First-principles data

optPBE-vdW predicts that Np₂Rh₂Al in P4/mbm has a net spin moment of 1.4 Bohr magnetons per atom.

evGW@r2SCAN predicts that CsVCl6 in F-43m has a theoretical bandgap energy of 5.0 eV.

DFT-r2SCAN predicts that Sr₂BiSbO₄BrCl in Pm (pressurized to 4 GPa) has a mean atomic volume of 20 Å3/atom.

DFT (LDA) predicts that VSnPtS₆ in P3m1 has a theoretical bandgap energy of 0.0 eV.

DFT-PBEsol gives Ta₈V in I4/mmm a D(E) averaged from about 0.2 eV below to about 0.2 eV above EF of 1.397 states/eV per atom.

MGGAC predicts that ScIn₂S₄ in R3̄m (using the ScIn₂Se₄ cell parameters) has a D(E) averaged from about 0.2 eV below to about 0.2 eV above EF of 0.507 states/eV per atom.

HSE06+D3 gives C₈H₂₆Ga₂N₄ in P1̄ a theoretical bandgap energy of 4.8 eV.

DFT-r2SCAN gives a two-dimensional structure of InSiTe₃ (in-plane εxx = εyy = +3%) a CBM depth below vacuum of 4.6 eV.

PET-OMat-S (machine-learned potential) predicts that Ce2Se2BrCl in P-4m2 (-1% uniaxial strain along [001]) has a mean atomic volume of 26 Å3/atom.

DFT-r2SCAN predicts that BaCa₃O₄ in Pm3̄m has a ΔHf of -3.0 eV atom⁻¹.

PBEsol+SOC predicts that CaEuFe₄Si₄ in Cmmm ((010) biaxial strain, ε∥ = -3%, ε⊥ = 0) has a highest spin moment of any atom of 6.295 Bohr magnetons and a magnitude of the largest atomic orbital magnetic moment of 0.522 Bohr magnetons.

rVV10 gives C₂N₄O₄Se₃ in C2/c (using the C₂N₄O₄S₃ cell parameters) a theoretical lowest direct bandgap of 0.883 eV.

DFT-r2SCAN predicts that Zr₅NbC₅ in C2/m (uniaxial [001] strain of +0.75%) has a mean atomic volume of 14 Å3/atom.

DFT-PBEsol predicts that Sc₄O₃ in I4/mmm has a mean atomic volume of 13 Å3/atom.

Experimentally, unstrained TaCo2Al (Fm-3m) has an ordered moment of 0.75 μB (for Co). DFT-r2SCAN gives TaCo₂Al in Fm3̄m (+2% isotropic strain within the (110) plane) a D(E) averaged from about 0.2 eV below to about 0.2 eV above EF of 0.205 states/eV per atom, a ⟨vF⟩ of 4.839 10⁵ m/s, a spin polarization near the Fermi level of 99.99 % and a highest spin moment of any atom of 1.171 Bohr magnetons.

r2SCAN+D3(BJ) gives C₁₁H₇N in P2₁ (+0.75% isotropic strain within the (001) plane) a direction-averaged hole mass mh (harmonic mean) of 2.865 m_0.

MACE-MPA-0 (machine-learned potential) predicts that BaCa3Pd6Cu2 in R3m has a mean atomic volume of 20 Å3/atom.

DFT-HSE06 gives HfTiZr₄Sn₄ in P4/m (using the HfTiZr₄Ga₄ cell parameters) a D(E) averaged from about 0.2 eV below to about 0.2 eV above EF of 0.554 states/eV per atom.

GW (G0W0@r2SCAN) gives BaSbAsO₆ in P3̄1m a theoretical lowest direct bandgap of 5.526 eV.

DFT-r2SCAN predicts that KNbO₃ in P4mm ((110) biaxial strain, ε∥ = +2%, ε⊥ = 0) has an E(ε) − E(0) of 8.725 meV atom⁻¹ and a mean in-plane normal stress in the tension-positive convention of 5.512 GPa.

DFT-PBEsol gives Sr₄GeS₅ in I4/m (remark: doubtful) a direction-averaged hole mass mh (harmonic mean) of 0.545 m_0.

DFT (LDA) predicts that HfTa₄C₃N in Cm has a D(E) averaged from about 0.2 eV below to about 0.2 eV above EF of 0.430 states/eV per atom.

DFT-PBEsol predicts that Rh₆CoCuGa₈ in I4/mmm has a net spin moment of 0.0 Bohr magnetons per atom.

optB88-vdW gives PtCu₆ in R3̄ (remark: doubtful: it includes the strain energy of another functional's geometry) a ΔHf of -0.1 eV atom⁻¹.